DFT results

monoclinic Y2CuC (No. 12), treated as non-magnetic by r2SCAN => atomic volume 19.8 Å3/atom
hexagonal Pt4CuSb3 (No. 191) by r2SCAN+rVV10 => atomic volume 20.2 Å3/atom
monoclinic Bi4Te5 (No. 12) by r2SCAN+rVV10 => atomic volume 35.0 Å3/atom
Ni3Pd4Zn (P4/mmm) by r2SCAN => atomic volume 13.2 Å3/atom
PtGeTe (Pca21) by r2SCAN+rVV10 => atomic volume 20.6 Å3/atom
ScTeI7 (P-1) by r2SCAN+rVV10 => atomic volume 39.9 Å3/atom
NiAl2ZrN4 (Pc) by r2SCAN => atomic volume 10.8 Å3/atom
tetragonal PdAgGa2 (No. 129) by r2SCAN => atomic volume 17.1 Å3/atom
orthorhombic Nb5O7 (No. 25) by r2SCAN => atomic volume 12.2 Å3/atom
Ta3CoB4 (Pmmm), no spin by r2SCAN => atomic volume 10.3 Å3/atom
TiGeO2 (P2/m) by r2SCAN+U => atomic volume 14.2 Å3/atom
CuCl2 (I41/a) by r2SCAN+U => atomic volume 21.9 Å3/atom; vs measured: CuCl2 (C2/m): volume = 21.92 Å³/atom (diffraction)
orthorhombic HfTaN3 (No. 62) by r2SCAN => atomic volume 11.4 Å3/atom
monoclinic AlZr3N5 (No. 12) by r2SCAN => atomic volume 12.8 Å3/atom
triclinic K2Si2O5·3H2O (No. 1), treated as non-magnetic by r2SCAN+rVV10 => atomic volume 11.3 Å3/atom
triclinic Cu3Si2Bi3 (No. 1) by r2SCAN+rVV10 => atomic volume 21.6 Å3/atom
tetragonal gallium tantalate (No. 88) by r2SCAN => atomic volume 10.0 Å3/atom
AlC (P42/mnm) by r2SCAN+rVV10 => atomic volume 11.5 Å3/atom
tetragonal ordered Sn0.5Ge0.5O2 (No. 141) by r2SCAN+rVV10 => atomic volume 11.3 Å3/atom
hexagonal beryllium carbide (No. 186) by r2SCANh => atomic volume 6.7 Å3/atom; vs measured: Be2C (Fm-3m): volume = 6.77 Å³/atom (diffraction)
monoclinic CSb3 (No. 12) by r2SCAN+rVV10 => atomic volume 25.8 Å3/atom
BaCu4N2 (C2/m) by r2SCAN => atomic volume 14.3 Å3/atom
monoclinic Na2SnOsO6 (No. 12) by r2SCAN => atomic volume 11.9 Å3/atom
orthorhombic MnThO3 (No. 62) by r2SCAN+U => atomic volume 13.2 Å3/atom
tetragonal alumina (No. 87) by r2SCAN => atomic volume 12.6 Å3/atom; vs measured: Al2O3 (R-3c): volume = 8.47 Å³/atom (diffraction)
orthorhombic Ba3Mo2As4 (No. 65) by r2SCAN => atomic volume 29.4 Å3/atom
tetragonal LiZn2FeTe4 (No. 121) by r2SCAN+rVV10 => atomic volume 28.4 Å3/atom
monoclinic WIr3Si4 (No. 11) by r2SCAN => atomic volume 14.4 Å3/atom
NbMoO2 (P21/c) by r2SCAN => atomic volume 12.6 Å3/atom
monoclinic GaRuNbO6 (No. 14) by r2SCAN => atomic volume 10.8 Å3/atom
tetragonal Ag2Mg2SiO5 (No. 140) by r2SCAN => atomic volume 11.7 Å3/atom
Zr2PON (Pmmn) by r2SCAN+rVV10 => atomic volume 14.4 Å3/atom